According to DFT-PBE, RuNi2Si6 in #139 has a ΔHf of -0.36 eV per atom.

At the DFT-r2SCAN level, Mn4SbAs3 in P-6m2 (remark: doubtful: it includes the strain energy of another functional's geometry) shows a ΔHf of -0.36 eV per atom.

When SiO2 (low quartz (α-quartz), P3121) is measured, the formation enthalpy is -910.9 kJ/mol (298 K). At the DFT-PBEsol level, SiO2 in #33 shows a ΔHf of -2.85 eV per atom.

At the DFT-PBE level, B2AlN3 in #119 shows a ΔHf of -0.99 eV per atom.

At the PET-OMat-S (machine-learned potential) level, Ti2IrNiGe2 in Pmn21 shows a ΔHf of -0.68 eV per atom.

According to PET-MAD-S 1.6 (machine-learned potential), Cd3F2BrCl3 in #42 has a ΔHf of -1.55 eV per atom.

According to DFT-PBEsol, Sr2CN2Cl2 in #12 has a ΔHf of -1.66 eV per atom.

At the MACE-MPA-0 (machine-learned potential) level, Ni2GeSi in #4 shows a ΔHf of -0.31 eV per atom.

At the PET-OMAD-S (machine-learned potential) level, a two-dimensional crystal of Pt3TeSSe4 shows a ΔHf of -0.34 eV per atom.

At the MACE-MPA-0 (machine-learned potential) level, Cd4Se3S in #215 shows a ΔHf of -0.64 eV per atom.

At the DFT-PBE level, CaMg2Bi2 in P-3m1 (remark: doubtful: it includes the strain energy of another functional's geometry) shows a ΔHf of -0.55 eV per atom.

At the DFT-r2SCAN level, ScInN2 in #166 (remark: doubtful: it includes the strain energy of another functional's geometry) shows a ΔHf of -1.04 eV per atom.

At the r²SCAN+SOC level, vacancy-ordered double perovskite Cs2PtCl6 in #225 shows a ΔHf of -1.53 eV per atom.

At the DFT-r2SCAN level, Pb3Se2Te in C2/c shows a ΔHf of -0.61 eV per atom.

At the DFT-PBE level, Ga5P3As2 in #119 shows a ΔHf of -0.39 eV per atom.

According to PET-MAD-S 1.6 (machine-learned potential), ScAlN2 in R-3m has a ΔHf of -1.80 eV per atom.

According to PET-MAD-S 1.6 (machine-learned potential), KSnAs in #186 has a ΔHf of -0.51 eV per atom.

According to SevenNet-l3i5 (machine-learned potential), CdHgSTe in #156 has a ΔHf of -0.29 eV per atom.

According to DFT-r2SCAN, Tl3AsSe3 in #160 has a ΔHf of -0.38 eV per atom.

According to PET-OMAD-S (machine-learned potential), Sc2GaAlSe6 in #146 has a ΔHf of -1.10 eV per atom.

According to DFT-PBE, LuZrSb in #139 has a ΔHf of -0.73 eV per atom.

According to optB86b-vdW, YScGeSiO7 in P1 (remark: doubtful: it includes the strain energy of another functional's geometry) has a ΔHf of -3.07 eV per atom.

At the r²SCAN+rVV10 level, Fe2Co2PdPtMn2 in R3m (remark: doubtful: it includes the strain energy of another functional's geometry) shows a ΔHf of -0.11 eV per atom.

At the MACE-MPA-0+D3(BJ) (machine-learned potential) level, ZrNBr in Pmmn shows a ΔHf of -1.79 eV per atom.

At the PET-OMAD-S (machine-learned potential) level, Cd2STe in #31 shows a ΔHf of -0.48 eV per atom.

At the rVV10 level, HfZrSe2Te2 in #12 (remark: doubtful: it includes the strain energy of another functional's geometry) shows a ΔHf of -1.01 eV per atom.

At the PET-MAD-S 1.6 (machine-learned potential) level, Y3ScCu4 in #229 shows a ΔHf of -0.23 eV per atom.

At the rev-vdW-DF2 level, a two-dimensional crystal of InB2N3 in #167 (1 layer) shows a ΔHf of -0.52 eV per atom.

According to DFT-PBEsol, NbMoC2 in #164 has a ΔHf of -0.10 eV per atom.

When CoTi (Pm-3m) is measured, the formation enthalpy is -82.6 kJ/mol (298 K, direct synthesis calorimetry). According to RPBE, CoTi in Pm-3m (remark: doubtful: it includes the strain energy of another functional's geometry) has a ΔHf of -0.32 eV per atom.

According to PET-OMAD-S (machine-learned potential), Cu2HfP2 in P-3m1 has a ΔHf of -0.67 eV per atom.

According to PBE+D3(BJ), a two-dimensional crystal of Ca2CuO2Br2 in #139 (1 layer) has a ΔHf of -2.02 eV per atom.